Computed values

1. In2 S1 Se1, ultrathin sheet, +2% uniaxial strain in its plane, at right angles to a shortest lattice vector: GGA-PBEsol lattice parameter a 3.899 Å, lattice parameter b 6.918 Å, mean nearest-neighbor separation 2.558 Å, height difference Δz between the highest and lowest atoms 5.385 Å, smallest first-neighbour distance of selenium 2.633 Å, longest Se bond length in the first coordination shell 2.649 Å
2. orthorhombic Mo1 Si2 Ti1 in #25, +0.75% biaxial strain in the (001) plane: r²SCAN lattice parameter a 3.140 Å, lattice parameter b 4.033 Å, cell length c 4.613 Å, ρ 5.684 g/cm3, mean nearest-neighbor separation 2.624 Å, smallest first-neighbour distance of molybdenum 2.622 Å
3. delafossite copper tantalum nitride, -3% uniaxial strain along [1-100]: GGA-PBE (remark: doubtful) electron effective mass m* 0.36 m₀
4. L11 NiCu: GGA-PBEsol ΔE_f 0.01 eV atom⁻¹
5. hexagonal Co6 Ge6 Zr1 in #191, +0.8% biaxial strain in the (11-20) plane: WC D(E) averaged from about 0.4 eV below to about 0.4 eV above E_F 0.789 states/eV per atom, elastic strain energy 2.106 meV/atom, mean in-plane normal stress in the tension-positive convention 3.126 GPa
6. rock-salt germanium(II) selenide in #225, +1.5% biaxial strain in the (001) plane: GGA-PBEsol ρ 5.698 g/cm3, mean nearest-neighbor separation 2.776 Å, smallest first-neighbour distance of selenium 2.776 Å, longest Se bond length in the first coordination shell 2.821 Å, out-of-plane strain ε_⊥ for the (001) orientation -0.098 %; vs experimental value: unstrained GeSe (orthorhombic, Pnma): density = 5.56 g/cm³
7. face-centered cubic elemental ruthenium: GGA-PBE elastic stiffness c44 240.4 GPa, ν (Hill average) 0.252, longitudinal sound velocity v_l (polycrystalline) 6.737 km/s, S-wave velocity of the polycrystalline material 3.878 km/s, Debye temperature Θ_D from the average sound velocity 534.0 K; vs experimental value: Ru (P63/mmc): longitudinal speed of sound = 6.78 km/s (single crystal, 295 K), Debye temperature = 600 K (0 K); Ru (hcp, P63/mmc): Poisson's ratio = 0.25 (298 K, annealed), transverse speed of sound = 3740 m/s
8. tetragonal Al1 Mo1 in #123: r²SCAN D(E) averaged from about 0.2 eV below to about 0.2 eV above E_F 0.597 states/eV per atom, average band velocity magnitude at E_F 7.348 10⁵ m/s